DFT results

At the PET-MAD-S 1.6 (machine-learned potential) level, Al2Se5 (space group I4/m) (+1% uniaxial strain along [100]) shows a volume of 26 Å³/atom. At the HSE06+D3(BJ) level, Ga7AlS8 (space group P3m1) (-0.5% uniaxial strain along [11-20]) shows a volume of 21 Å³/atom. At the DFT (r2SCAN) level, MoCu4 (space group I4/m) shows a volume of 12 Å³/atom. According to MS-PBEl, GaB2Sb3 (space group Imm2) has a volume of 21 Å³/atom. According to DFT (r2SCAN), TiFe4Au (space group F-43m) (remark: doubtful) has a volume of 13 Å³/atom. According to DFT (r2SCAN), PbSiTeO6 (space group P312) has a volume of 13 Å³/atom. Experimentally, Ca2Sb2O7 (Fd-3m) has a volume of 12.27 Å³/atom (diffraction). At the MACE-MPA-0+D3(BJ) (machine-learned potential) level, Ca2Sb2O7 (space group C2/m) shows a volume of 16 Å³/atom. According to hybrid DFT (HSE06), V3Mo3Sb2 (space group R32) has a volume of 15 Å³/atom. According to N12, arsenopyrite-type FeAsTe has a volume of 17 Å³/atom. At the DFT-PBEsol level, Y2ScZn (space group P4mm) shows a volume of 25 Å³/atom. According to DFT-PBEsol, ordered Cd0.6Hg0.4S0.4Te0.6 (space group Imm2) has a volume of 30 Å³/atom. According to DFT-PBEsol, B3PAsSb (space group Cm) has a volume of 14 Å³/atom. At the DFT (r2SCAN) level, LaCuAuAg (space group R3m) shows a volume of 22 Å³/atom. According to r2SCAN+SOC, BaMg2Cu2 (space group I4/mmm) (-1.5% uniaxial strain along [001]) has a volume of 24 Å³/atom. At the DFT-PBEsol level, Sc3Sb2Se (space group Immm) shows a volume of 23 Å³/atom. According to optB88-vdW, BaSr2CaSe4 (space group P2/m) has a volume of 31 Å³/atom.